DFT results

Task: estimate the HSEsol result for Zn₂Mn₂S₃Te (Pm).
Answer: theoretical smallest direct gap 1.129 eV and largest spin moment on one atom 4.369 μB

Q: What does HISS give for Be₂SnZn₂Te₅ (Imm2)?
A: The theoretical smallest direct gap is 1.594 eV.

In the lab, GaAl2N3 (alloy, P63mc) shows a band gap of 4.87 eV (film, optical transmittance and reflectance).
Task: estimate the GLLB-SC result for GaAl₂N₃ (I4/mmm) (at 20 GPa).
Answer: theoretical smallest direct gap 5.870 eV

Experimentally, Ga0.75Al0.25As (alloy, F-43m) has a band gap of 1.81 eV (film, 300 K, direct, reflectivity).
Task: estimate the r2SCAN+D3(BJ) result for Ga3AlAs4 (Pmm2).
Answer: theoretical smallest direct gap 1.308 eV

Task: estimate the GW (G0W0 from r2SCAN) result for SiGe (Imm2) ((001) plane strained biaxially by -2.4%, remaining dimensions unchanged).
Answer: theoretical smallest direct gap 1.058 eV

When unstrained GeSe2O6 (P21/c) is measured, the band gap is 5.27 eV (powder, optical diffuse reflectance).
Q: What does PBEsol0 give for GeSe₂O₆ (P2₁/c) (+1% isotropic strain within the (100) plane)?
A: The theoretical smallest direct gap is 6.499 eV.

Q: What does GW (G0W0 from HSE06) give for In₃AlO₆ (P6̄m2) ([112̄0] axis strained uniaxially by +1.6%)?
A: The theoretical smallest direct gap is 3.725 eV.

Task: estimate the optB88-vdW result for ScInGa₂N₄ (P2/m) (uniaxial [001] strain of +3%, laterally clamped).
Answer: theoretical smallest direct gap 0.700 eV

Task: estimate the DD-RSH-CAM result for Y2VSbO8 (I-4m2) (on the lattice of Y2VAsO8).
Answer: theoretical smallest direct gap 6.999 eV

Task: estimate the DD-RSH-CAM result for SnSiO₄ (Pmn2₁) (lattice parameters set to SnGeO₄ values).
Answer: theoretical smallest direct gap 4.525 eV

Task: estimate the HSE06 result for PbSiO₄ (P222₁).
Answer: theoretical smallest direct gap 3.039 eV

Task: estimate the PBEsol result for CaPbO3 (R-3) (on the lattice of CaSnO3).
Answer: theoretical smallest direct gap 2.221 eV